DFT results

HISS gives a neutral vacant O site (next to 2 Al) in monoclinic LaAlGeO5 (C2/c) (32-site supercell) a computed widest DOS gap near the Fermi level E$_F$ of 3.719 eV and a computed energy separation between the highest filled and lowest empty states of 2.786 eV. GGA-PBEsol predicts that a neutral Sc interstitial in ScCr2AlO6 (R3) (40-atom cell) has a computed widest DOS gap near the Fermi level E$_F$ of 0.537 eV and a computed energy separation between the highest filled and lowest empty states of 0.052 eV. HSE predicts that a neutral Li-on-Ti antisite defect in LiCu$_3$TiTe$_4$ (P$\bar{4}$3m, no. 215) (supercell size: 36 atoms) has a computed widest DOS gap near the Fermi level E$_F$ of 1.518 eV and a computed energy separation between the highest filled and lowest empty states of 0.000 eV. Measurements on undoped LiCu3TiTe4 (P-43m) find a band gap of 1.34 eV (powder, diffuse reflectance). r²SCAN+D3(BJ) predicts that substitutional S on the Se site (site 1 of 2) in BaGa$_2$Se$_4$ (Cccm, no. 66) (sublattice concentration 1/16) has a computed widest DOS gap near the Fermi level E$_F$ of 2.299 eV and a computed energy separation between the highest filled and lowest empty states of 2.299 eV.